{"compound": "Ba2Sr3Ni2Sc4Si2O10", "space_group": "I4/mmm", "method": "r2SCAN", "formation energy [eV/atom]": -2.84}
{"compound": "Pr3Cu4Sn4(121)", "space_group": "Immm", "method": "r2SCAN", "surface energy [J/m2]": 0.97}
{"compound": "Mg2ZnBeTe4", "space_group": "Pmn21", "system": "carriers: holes", "method": "HSE06", "hole mass in HSE06, in the lightest direction [mₑ]": 0.33, "hole mass in HSE06, in the heaviest direction [mₑ]": 1.13, "assured density-of-states mass of the holes in HSE06 [mₑ]": 0.58, "complexity factor of the holes in HSE06": 1.0, "assured complexity factor of the holes in HSE06": 1.0, "least vertical distance from the holes' band to the next, near its edge, in HSE06 [eV]": 0.05}
{"compound": "α-BaAl2Ge2", "method": "r2SCAN", "volume [Å³/atom]": 24.1, "experimental value": "volume 23.98 Å³/atom (diffraction)"}
{"compound": "NiFe2O4", "space_group": "P4122", "method": "r²SCAN+U", "overpotential of oxygen evolution [V]": 0.87, "free energy of the step from OH to O [eV]": 2.10, "free energy of adsorbed OH [eV]": 1.50}
{"compound": "Ba2MgIr2", "space_group": "C2/m", "method": "r²SCAN+rVV10", "density [g/cm³]": 8.47, "energy above competing phases [meV/atom]": 245, "cohesive energy [eV/atom]": 4.33, "states at Fermi level [per eV per atom]": 0.43}
{"compound": "CdIn2SnP4", "space_group": "I-42m", "method": "r²SCAN+rVV10", "formation energy [eV/atom]": -0.26}
{"compound": "Sr8Ca7CuO16", "space_group": "P1", "method": "r2SCAN", "remark": "the magnetic order is undecided", "magnetic moment [μB/atom]": 0.03}
{"compound": "Y3O3(OH)Se", "space_group": "R-3m", "system": "start: r²SCAN, carriers: holes", "method": "G0W0@r²SCAN", "hole mass by G0W0, in the lightest direction [mₑ]": 0.44, "assured density-of-states mass of the holes by G0W0 [mₑ]": 1.00, "complexity factor of the holes by G0W0": 1.9, "assured complexity factor of the holes by G0W0": 1.9}
{"compound": "GdTiTaO6", "space_group": "P21/c", "method": "HSE06", "calculated band gap [eV]": 5.25}
{"compound": "Sc(SH)S", "space_group": "I41md", "method": "HSEsol", "formation energy [eV/atom]": -1.38}
{"compound": "Ba4RhPt3Si3Sb", "space_group": "R3", "method": "r2SCAN", "bulk modulus [GPa]": 73}
{"compound": "NaSiB3O7", "space_group": "P21", "method": "r²SCAN+rVV10", "volume [Å³/atom]": 9.1}
{"compound": "Sn9Sb6OSe2(111)", "space_group": "Cm", "method": "r2SCAN", "surface energy [J/m2]": 0.33}
{"compound": "IrBe", "space_group": "P-6m2", "system": "H_i defect", "method": "r2SCAN", "binding energy of one added H atom [eV]": -0.23, "volume that one added H atom takes up [Å³]": 2.5, "change of the cell's net moment with one H atom added [μB]": 0.00}
{"compound": "CaZn2WN4", "space_group": "Pbca", "method": "HSE06", "calculated least direct gap [eV]": 3.60, "calculated band gap with spin-orbit coupling [eV]": 3.59}
{"compound": "beta-K2SO4-type Ba2SiO4", "method": "r2SCAN", "density [g/cm³]": 5.44, "energy above competing phases [meV/atom]": -76, "cohesive energy [eV/atom]": 6.12, "experimental value": "density 5.4 g/cm³"}
{"compound": "GdTi4C2O4(130)", "space_group": "Cmcm", "method": "r2SCAN", "work function [eV]": 2.40}
{"compound": "Ba3HfSnSe4S3", "space_group": "P63", "method": "r²SCAN+rVV10, from the elastic constants", "longitudinal sound speed of a polycrystal [km/s]": 3.18, "shear sound speed of a polycrystal [km/s]": 1.75, "Debye temperature from the elastic constants [K]": 185}
{"compound": "Y10Ir3Pd27", "space_group": "I4/m", "method": "r2SCAN", "formation energy [eV/atom]": -0.81}
{"compound": "LaTa2O6(40-3)", "space_group": "C2/m", "method": "r²SCAN+rVV10", "surface energy [J/m2]": 1.11}
{"compound": "pirquitasite (Ag2ZnSnS4)", "space_group": "I-4", "system": "(100)-oriented surface, slab: large", "method": "the study of adsorption in HSE06 (starting from r²SCAN+rVV10's structures)", "adsorption energy of O by HSE06 [eV]": 1.95, "adsorption energy of S by HSE06 [eV]": 0.16, "adsorption energy of O less that of S by HSE06 [eV]": 1.79}
{"compound": "AgTaO3", "space_group": "R-3", "method": "HSE06", "calculated least direct gap [eV]": 3.95, "calculated band gap with spin-orbit coupling [eV]": 3.85, "density [g/cm³]": 8.09, "energy above competing phases [meV/atom]": 7, "experimental value": "AgTaO3 (perovskite type): density 9.244 g/cm³ (X-ray cell volume)"}
{"compound": "Ti2VN3(102)", "space_group": "Pnma", "method": "r2SCAN", "work function [eV]": 3.04}